Simulation summary

Compound; Symmetry; Case; expt.; Functional; Result
YGa2; P6/mmm, No. 191; compare: elements; volume = 21.05 Å³/atom (diffraction), formation enthalpy = -204.3 kJ/mol (powder, high-temperature direct synthesis calorimetry); PBEsol; "volume in PBEsol 20.18 Å³ per atom; formation energy in PBEsol -0.721 eV per atom"
SrS3; Aea2; -; -; HSE06; formation energy -1.12 eV per atom
BiTiRuO6; P312, No. 149; -; -; r2SCAN+DMFT at 600 K, paramagnetic; "largest instantaneous local moment along one axis by DMFT 2.65 μB; paramagnet's largest lasting local moment along one axis by DMFT 2.33 μB"
Sc9Ga3O2; P-3m1; -; -; r2SCAN; "density 4.31 g/cm³; energy above competing phases 23 meV/atom; cohesive energy 4.87 eV/atom; states at Fermi level 0.51 per eV per atom"